Zr2Co2Sn (Cmmm, no. 65) by DFT-r2SCAN -> E_f -0.37 eV atom⁻¹
Zr5MnBi3 (P-62m, no. 189) by DFT-r2SCAN -> E_f -0.38 eV atom⁻¹
TlIF (P21/c) by r2SCAN+rVV10 -> E_f -1.23 eV atom⁻¹
ScNiGa2 (Cmcm) by DFT-r2SCAN -> E_f -0.69 eV atom⁻¹
Ba2CaRuO6 (Fm-3m, no. 225) by DFT-r2SCAN -> E_f -2.43 eV atom⁻¹
ScHfRuGa (P4mm, no. 99) by DFT-r2SCAN -> E_f -0.68 eV atom⁻¹
Cu2C3N3H3I2 (Cmc21) by DFT-r2SCAN -> E_f -0.03 eV atom⁻¹
CsZnCl3 (C2/m, no. 12) by r2SCAN+rVV10 -> E_f -1.86 eV atom⁻¹
Au5In2Al (Cm, no. 8) by DFT-r2SCAN -> E_f -0.20 eV atom⁻¹
ZrRuPdGa (I-4m2, no. 119) by DFT-r2SCAN -> E_f -0.67 eV atom⁻¹
Rb3Y2ScS6 (C2/m) by r2SCAN+rVV10 -> E_f -2.12 eV atom⁻¹
C10H9NO6Zn (P-1, no. 2) by r2SCAN+rVV10 -> E_f -0.57 eV atom⁻¹
bismuth selenide (Bi2Se3) (P21/m, no. 11) by r2SCAN+rVV10 -> E_f -0.43 eV atom⁻¹; vs experimental value: Bi2Se3 (R-3m): formation enthalpy -0.2894 eV/atom (powder, 298 K, EMF of concentration cells)
Y3Pd4In4 (Immm, no. 71) by DFT-r2SCAN -> E_f -0.78 eV atom⁻¹
Ag5SbS4 (Immm, no. 71) by DFT-r2SCAN -> E_f -0.08 eV atom⁻¹
C28H34 (P-1) by r2SCAN+rVV10 -> E_f -0.08 eV atom⁻¹